Ca2BiTaO6 in I4/m, at 8 GPa by DFT-LDA => computed VBM–CBM gap 2.19 eV
3R-MoSe2 in R3m, No. 160, -1% biaxial strain in the (0001) plane by r2SCAN meta-GGA => computed VBM–CBM gap 0.89 eV; vs measured: MoSe2 (3-layer polytype, R3m): optical gap 1.4 eV (nanostructure, 2 layers, 4 K, photoluminescence)
Al3As2Sb in P3m1, No. 156 by GW (G0W0 from PBE) => computed VBM–CBM gap 1.38 eV
ScNbH2 in Pmmm, No. 47, +1.6% uniaxial strain along [100] by r2SCAN meta-GGA => computed VBM–CBM gap 0.00 eV
Ge3N4 in I-43d, No. 220, +1.5% biaxial strain in the (111) plane by DFT (PBEsol) (remark: doubtful) => computed VBM–CBM gap 1.50 eV
TiWC in P3m1, No. 156, at 5 GPa by DFT (PBE) => computed VBM–CBM gap 0.00 eV
InGa5N6 in P3m1, No. 156 by PBE0@PBE => computed VBM–CBM gap 2.61 eV
InGaAlN3 in Cm, No. 8, Cm order with 57% unlike pairs by DFT (PBEsol) => computed VBM–CBM gap 1.25 eV
ordered W0.5Mo0.5O3, 2D sheet by r2SCAN+rVV10 => computed VBM–CBM gap 1.61 eV
SnZnO2 in P3m1, No. 156, on the lattice of CdZnO2 by DFT (PBEsol) => computed VBM–CBM gap 0.00 eV
IrSi2 in Fm-3m, No. 225, -1.2% uniaxial strain along [001] by AM05 => computed VBM–CBM gap 0.00 eV
Ba2SbF in P4/mmm, No. 123 by DFT (PBEsol) => computed VBM–CBM gap 0.00 eV